First-principles data

We ran r2SCAN on ZrSn2C3 (Imm2) and found that its electron effective mass is 0.33 m0.
We ran BLYP on Co2NbSi2 (I4/mmm) (+2.4% biaxial strain parallel to (100)) and found that its N(E) within ~0.2 eV of EF is 0.522 states/eV per atom.
When Zr6CdAg (Pm-3) is calculated with MACE-MPA-0 (machine-learned potential), the bulk modulus B is 97 GPa.
We ran PBEsol on Nb2WMo (Fm-3m) and found that its lowest optical phonon frequency at Γ (imaginary shown as negative) is 178.5 cm⁻¹.
When zinc-blende ZnS (F-43m) (strained +6.75% in shear between [110] and [001]) is calculated with HSE06, the theoretical VBM–CBM gap is 3.05 eV. Measurements on unstrained ZnS (F-43m) find a band gap of 3.7 eV (295 K, optical transmission).
We ran SevenNet-0 (machine-learned potential) on Y4PdZn (P4/mmm) and found that its ΔHf is -0.43 eV/atom.
We ran HISS on spinel nickel germanate and found that its theoretical VBM–CBM gap is 5.09 eV.
When LaBi2O4Br (P4/mmm) is calculated with vdW-DF-cx, the theoretical VBM–CBM gap is 0.93 eV.
We ran HSE06 on V9Ti2Re (Cmmm) and found that its volume per atom is 13.8 Å³/atom.
When L12 HfPt3 (Pm-3m) (-1.5% biaxial strain parallel to (001)) is calculated with SevenNet-0 (machine-learned potential) (remark: without LO-TO splitting), the highest Γ-point phonon frequency is 127 cm⁻¹.
When AuAs (I4/mmm) is calculated with LAK (remark: doubtful: it includes the strain energy of another functional's geometry), the ΔHf is 0.14 eV/atom.
When Sr2ZnSbBi (Cmc2_1) is calculated with PBEsol, the ΔHf is -0.77 eV/atom.
When Mg2PdAg (P4/mmm) is calculated with LDA (remark: doubtful), the mean magnitude of the group velocity on the Fermi surface is 9.140 10⁵ m/s.
We ran HSE06 on In2Ga4PAs5 (Pmm2) (remark: without LO-TO splitting) and found that its highest Γ-point phonon frequency is 361 cm⁻¹.
When TiIrPtCo (Pmmm) is calculated with r2SCAN, the mass density is 15.19 g/cm3, the average nearest-neighbor distance ⟨dNN⟩ is 2.642 Å, the lattice constant a is 3.701 Å, the unit cell dimension b is 3.771 Å, the lattice parameter c is 3.870 Å and the average distance from the Co site to its 12 nearest neighbors is 2.674 Å.
When silver tetracyanoborate (P-43m) (uniaxial strain ∥ [111]: +0.75%) is calculated with HSE06+BSE, the binding energy Eb of the lowest-energy direct exciton is 1.866 eV, the energy of the first bright exciton is 4.301 eV and the RI at 589 nm (incl. excitons) is 1.678.